We ran PBEsol on Mg<sub>4</sub>NiRh [Cmmm, orthorhombic] (ε<sub>biax</sub> = -3% in the (010) plane) and found that its density of states within about 0.2 eV of the Fermi energy is 0.391 states/eV per atom.
When orthorhombic CuGeO<sub>3</sub> is calculated with r2SCAN+D3(BJ) (remark: not the ground state; without LO-TO splitting), the maximum zone-center phonon frequency (no LO-TO splitting) is 866 cm^-1. In experiments on CuGeO3 (Pmma), the highest zone-centre phonon is 890.9 cm⁻¹ (orthorhombic, non-dimerized, single crystal, inelastic neutron scattering).
When Ga<sub>3</sub>N<sub>2</sub>As [P3m1, trigonal] (+2% biaxial strain in (10-10), no Poisson relaxation) is calculated with PET-MAD-S 1.6 (machine-learned potential), the softest optical mode frequency at q = 0 (negative if unstable) is 44.23 cm^-1.
We ran r2SCAN+D4 on ZnAl<sub>2</sub>O<sub>4</sub> spinel and found that its formation energy is -2.9 eV/atom. As measured, it has a formation enthalpy of -2071.1 kJ/mol (cubic, 298 K).
We ran r2SCAN on Ti<sub>4</sub>Co<sub>3</sub>Cu [Pmmm, orthorhombic] (under +3% shear between [100] and [010]) (remark: doubtful) and found that its average nearest-neighbor distance is 2.573 Å, its shortest Cu–X distance (X in the first shell) is 2.572 Å and its distance from Cu to its farthest first-shell neighbor is 2.646 Å.
We ran PET-OMat-S (machine-learned potential) on Co4N [Pm-3m] (-1% uniaxial strain along [111]) (remark: without LO-TO splitting) and found that its maximum zone-center phonon frequency (no LO-TO splitting) is 630 cm^-1.
We ran r2SCAN on Au<sub>6</sub>TaNbS<sub>8</sub> [P-4m2, tetragonal] and found that its hole conductivity effective mass (directional harmonic mean) is 0.513 mₑ and its ω<sub>max</sub>(Γ) of the simulation cell is 383.7 cm^-1.
When Y<sub>2</sub>S<sub>2</sub>Te [P-3m1, trigonal] is calculated with LDA, the hole conductivity effective mass (directional harmonic mean) is 0.342 mₑ.
When Na<sub>3</sub>In<sub>3</sub>Se<sub>2</sub>S<sub>4</sub> [C2/m, monoclinic] is calculated with SOGGA11, the energy of mixing ΔE<sub>mix</sub> (reference states: NaInSe<sub>2</sub> and NaInS<sub>2</sub>, both in space group P-3m1) is 4.857 meV per atom.
We ran optB88-vdW on ZrTi2Mo [P4/mmm] and found that its calculated bandgap energy is 0.0 eV.
When LiRuCl<sub>6</sub> [P-1, triclinic] is calculated with PBEsol+DMFT, the max. long-lived d moment (PM state) is 2.274 μB and the largest instantaneous d-shell magnetic moment is 2.628 μB.
We ran r2SCAN on Sb<sub>4</sub>O<sub>7</sub> [P-1, triclinic] and found that its softest optical mode frequency at q = 0 (negative if unstable) is 33.57 cm^-1, its direction-averaged optical dielectric constant is 4.833 and its long-wavelength refractive index n<sub>∞</sub> averaged over polarisation directions is 2.198.
We ran r2SCAN on Ta<sub>3</sub>Ru [Immm, orthorhombic] and found that its average volume per atom is 17 Å3/atom.
When SrHOBr [P6<sub>3</sub>mc, hexagonal] is calculated with HSE06, the calculated minimum direct energy gap is 5.779 eV.
We ran HSE06 on TiCoAgCu [P4mm, tetragonal] (at 8 GPa) and found that its calculated bandgap energy is 0.0 eV.
When cubic CsO<sub>4</sub>Cl is calculated with r2SCAN, the formation energy is -0.7 eV/atom. Experimentally, CsO4Cl (orthorhombic, Pnma) has a formation enthalpy of -103.86 kcal/mol (298 K).